Nd2O3 (Ia-3): theory against experiment

Density
- calculated, r2SCAN: 6.47 g/cm³
- calculated, HSE06: 6.5 g/cm³
- calculated, r2SCAN0: 6.53 g/cm³
- calculated, r2SCANh: 6.49 g/cm³
- lab: 6490 kg/m³, or 6.49 g/cm³ (cubic)
- lab: 6.63 g/cm³ (bixbyite)
- lab: 6.515 g/cm³ (cubic)
- lab: 6.29 g/cm³ (C, phase obtained by shock compression)

Highest zone-center phonon (calculated without LO-TO splitting)
- calculated, r2SCANh: 555 cm⁻¹
- calculated, r2SCAN: 548 cm⁻¹
- lab: 539 cm⁻¹ (powder, Raman)

Volume
- calculated, r2SCAN0: 17.11 Å³/atom
- calculated, r2SCAN: 17.28 Å³/atom
- calculated, r2SCANh: 17.21 Å³/atom
- calculated, HSE06: 17.18 Å³/atom
- lab: 16.97 Å³/atom (diffraction)